Simulation summary

- WFeSr3O7 (space group I4mm, tetragonal): PBE unit cell dimension a 3.920 angstrom, length of lattice vector c 21.54 angstrom, ρ 6.166 g/cc, mean NN distance 2.103 angstrom, shortest O nearest-neighbour distance 1.874 angstrom, longest O–neighbour distance in the first coordination sphere 2.050 angstrom
- 4H-zinc(II) selenide, under biaxial strain of +1.2% in the (0001) plane: PBEsol (remark: without LO-TO splitting) highest phonon wavenumber at q = 0 (without LO–TO splitting) 234 1/cm; vs experiment: unstrained ZnSe (zinc blende, F-43m): highest zone-centre phonon 205 cm⁻¹ (powder, 300 K, Raman scattering)
- GaZn2Zr (space group P4/mmm, tetragonal): MACE-MPA-0 (machine-learned potential) mean atomic volume 16.8 Å³ per atom
- AlGa3B2N6 (space group Amm2, orthorhombic), at a pressure of 1 GPa: vdW-DF-cx (remark: doubtful) harmonic average of the effective mass of holes over crystal directions 0.606 m_0
- Mn2Ca3SrO8 (space group P4mm, tetragonal): PBE+U net magnetic moment μ 0.00 μB per atom
- InGa5As3Bi3 (space group P3m1, trigonal), lattice parameters set to InGa5As3Sb3 values: r2SCANh calculated energy band gap 0.24 eV
- Mg2AsCl (space group R3m, rhombohedral), at a pressure of 2 GPa: PBE (remark: without LO-TO splitting) highest phonon wavenumber at q = 0 (without LO–TO splitting) 334 1/cm
- Sr2HfTiO6 (space group I4/m), +2.25% biaxial strain in the (001) plane: MACE-MPA-0+D3(BJ) (machine-learned potential) mean atomic volume 13.2 Å³ per atom
- Al4Ni3 (space group C2/m, monoclinic): PBEsol unit cell dimension a 11.29 angstrom, lattice parameter b 3.842 angstrom, length of lattice vector c 4.752 angstrom, ρ 4.804 g/cc, mean NN distance 2.393 angstrom, conventional unit cell angle β 107.8 deg
- Cd2CoTeO6 (space group Fm-3m, cubic), lattice parameters set to CoPb2TeO6 values: PBEsol electronic DOS in a window of about ±0.2 eV centered on the Fermi energy 0.641 states/eV per atom, spin polarisation near the Fermi level -92.12 %, maximum spin magnetic moment on a single atom 2.606 μB
- HgBe7Se6Te2 (space group Amm2, orthorhombic): PBEsol ΔEf -0.58 eV/atom
- epsilon-titanium dihydride (space group I4/mmm, tetragonal), biaxially strained by +1% in the (110) plane, cell otherwise fixed: PBEsol (remark: without LO-TO splitting) highest phonon wavenumber at q = 0 (without LO–TO splitting) 1348 1/cm
- copper gallium oxide (CuGaO2) (space group Cmmm, orthorhombic), initial structure: Cmmm, form 1: LDA maximum spin magnetic moment on a single atom 0.000 μB
- SnTiS2Se2 (space group Pm, monoclinic), lattice parameters set to ZrSnS2Se2 values: SCAN electronic DOS in a window of about ±0.2 eV centered on the Fermi energy 0.200 states/eV per atom
- InTe, sheet: PET-MAD-S 1.6 (machine-learned potential) (remark: without LO-TO splitting) highest phonon wavenumber at q = 0 (without LO–TO splitting) 205 1/cm
- Ga5AlN6 (space group P3m1): GFN1-xTB (tight binding) mean atomic volume 12.9 Å³ per atom
- BVO4 (space group I-4), at 6 GPa: r2SCAN unit cell dimension a 4.298 angstrom, length of lattice vector c 7.237 angstrom, ρ 3.124 g/cc, mean NN distance 1.501 angstrom, shortest V nearest-neighbour distance 1.706 angstrom, longest V–neighbour distance in the first coordination sphere 1.706 angstrom
- ZnCdTe2 (space group P3m1, trigonal), under biaxial strain of +0.8% in the (0001) plane: HSE06@PBE calculated direct gap Eg,dir 1.653 eV
- ZrHfSe4 (space group C2/m, monoclinic): PBE+D3(BJ) mean atomic volume 24.3 Å³ per atom
- SnSi7 (space group I-42m): PBE unit cell dimension a 5.610 angstrom, length of lattice vector c 11.20 angstrom, ρ 2.971 g/cc, mean NN distance 2.396 angstrom
- Sn2VSe6 (space group P-3m1, trigonal): vdW-DF-C09 electronic DOS in a window of about ±0.2 eV centered on the Fermi energy 0.379 states/eV per atom, spin polarisation near the Fermi level 70.49 %, maximum spin magnetic moment on a single atom 1.453 μB
- Cd3Mg2Te5 (space group R3m, rhombohedral), +2% [0001] uniaxial strain, lateral dimensions fixed: revTPSS calculated direct gap Eg,dir 1.286 eV; vs experiment: Cd0.6Mg0.4Te (alloy, F-43m): band gap 2.35 eV (film, 5 K)
- AlSbO4 (space group P3121), +3% biaxial strain in the (0001) plane: PBE+D3 mean atomic volume 15.4 Å³ per atom
- Al2GaPd2Pt (space group Cmmm, orthorhombic): PET-OMat-S (machine-learned potential) Voigt–Reuss–Hill shear modulus 37.68 GPa, modulus of elasticity (Hill average) 104.4 GPa
- hexagonal molybdenum phosphide, uniaxial [0001] strain of +0.8%: PBE electronic DOS in a window of about ±0.2 eV centered on the Fermi energy 0.402 states/eV per atom, Fermi-surface average of vF 6.070 10⁵ m/s, strain energy 1.059 meV/atom, uniaxial tensile stress (negative in compression) 3.042 GPa
- Ti4CN (space group I-4m2, tetragonal), uniaxial [100] strain of -1%: PBEsol mean atomic volume 12.6 Å³ per atom
- Sn2CSi (space group P21/m): PBEsol electronic DOS in a window of about ±0.2 eV centered on the Fermi energy 0.089 states/eV per atom
- Sn2SrPbO6 (space group P4mm, tetragonal): r2SCAN calculated energy band gap 1.66 eV
- InAgSSe (space group P3m1, trigonal), lattice parameters set to AuInSSe values: LDA calculated energy band gap 0.00 eV
- AlGaN2 (space group R-3m, rhombohedral), lattice parameters set to ScAlN2 values: PBEsol lowest zone-centre optic mode frequency (negative when imaginary) 139.0 1/cm
- Pb2ZrHfO6 (space group P4/mmm), on the lattice of Pb2ZrTiO6: MACE-MPA-0 (machine-learned potential) Voigt–Reuss–Hill shear modulus 90.87 GPa, modulus of elasticity (Hill average) 239.0 GPa, elastic stiffness constant C11 336.6 GPa, elastic stiffness constant C12 203.3 GPa, elastic stiffness constant C13 120.3 GPa, elastic stiffness constant C33 381.2 GPa
- MoTiSSe3 (space group P3m1, trigonal), under biaxial strain of -1% in the (0001) plane: PBE+D3(BJ) εzz (z normal to the (0001) plane) 0.476 %